When SrAu2GaSn (Imm2, orthorhombic) is calculated with PET-MAD-S 1.6 (machine-learned potential), the lowest zone-center optical phonon frequency (negative if imaginary) is 42.50 cm⁻¹.
We ran PET-OMAD-S (machine-learned potential) on HfWGeSi3 (P4mm, tetragonal) and found that its G_VRH is 110.7 GPa, its VRH Young's modulus is 271.1 GPa, its C11 is 252.1 GPa, its C12 is 125.9 GPa, its C13 is 97.74 GPa and its C33 is 332.6 GPa.
When TaNbMo8 (Cmmm, orthorhombic) (biaxially strained by +1% in the (001) plane) is calculated with MACE-MPA-0 (machine-learned potential) (remark: without LO-TO splitting), the highest-frequency Γ mode without LO–TO splitting is 244 cm⁻¹.
We ran r2SCAN on WNbC2 (Pmm2) (on the lattice of WMoC2) and found that its theoretical E_gap is 0.00 eV.
We ran vdW-DF-C09 on L10 IrMn (P4/mmm, tetragonal) ([001] axis strained by +2.25%, remaining dimensions unchanged) and found that its magnetization M is 0.00 Bohr magnetons per atom.
When SrSn2Te3 (P-3m1) is calculated with B3PW91, the theoretical Eg (direct) is 1.462 eV.
When Ti2AlC (R3m, rhombohedral) is calculated with PBEsol, the atomic volume is 13.6 Å³/atom.
When Mg2SiGeAs4 (I-4, tetragonal) is calculated with PBEsol, the bulk modulus B is 60 GPa.
We ran PBEsol on Pb2CdSn3S6 (C2/m, monoclinic) (remark: doubtful: the gap is so narrow that the bands may be inverted) and found that its me* is 0.15 m0.
We ran r2SCAN on Sc2InYN4 (P4mm, tetragonal) and found that its hole conductivity effective mass (directional harmonic mean) is 0.415 m0.
When HgAlSBr (P3m1, trigonal) is calculated with LDA, the ⟨ε∞⟩ is 5.729 and the orientationally averaged refractive index in the long-wavelength limit is 2.393.
When BaCaPH (P63mc) is calculated with PBEsol, the bulk modulus B is 36 GPa.
We ran PET-OMat-S (machine-learned potential) on Y2SiSe (P4/mmm) and found that its atomic volume is 24.4 Å³/atom.
We ran LDA on Co2TaSi2 (I4/mmm, tetragonal) and found that its average DOS within approximately ±0.2 eV of the Fermi level is 0.464 states/eV per atom.
When ZrAuCu2 (Pmm2, orthorhombic) is calculated with MS2, the atomic volume is 15.3 Å³/atom.
When Ti3RhAl3Sn2 (P-62m, hexagonal) (at the lattice parameters of Sc3RhAl3Sn2) is calculated with r2SCAN, the mean nearest-neighbour (NN) spacing is 2.668 angstrom and the avg. NN distance at the Ti site (11 neighbors) is 3.092 angstrom.
When ZnCd2Se3 (I212121) is calculated with PET-OMat-S (machine-learned potential), the atomic volume is 24.7 Å³/atom.
When Pt3Mg (Pm-3m) is calculated with r²SCAN+rVV10, the average DOS within approximately ±0.2 eV of the Fermi level is 0.841 states/eV per atom and the average Fermi velocity is 4.687 10⁵ m/s.
We ran r2SCAN on ScVB4 (Immm) and found that its atomic volume is 8.8 Å³/atom.
When VSe (P63/mmc, hexagonal) (biaxially strained by -0.8% in the (0001) plane) is calculated with PBEsol (remark: not the ground state), the atomic volume is 16.5 Å³/atom. In experiments on unstrained VSe (P63/mmc), the volume is 16.59 Å³/atom (diffraction).
We ran PBEsol on AgMnCdAlO4 (I-4, tetragonal) and found that its ΔHf is -1.49 eV per atom.
When LuCd (R-3m, rhombohedral) is calculated with r²SCAN+rVV10, the average DOS within approximately ±0.4 eV of the Fermi level is 0.639 states/eV per atom.
When Rb2Sr2AsSb (P4mm, tetragonal) is calculated with PBEsol+D3, the theoretical Eg (direct) is 0.945 eV.
We ran PBEsol on SrCaAu2Zn2 (C2/m, monoclinic) and found that its theoretical E_gap is 0.00 eV.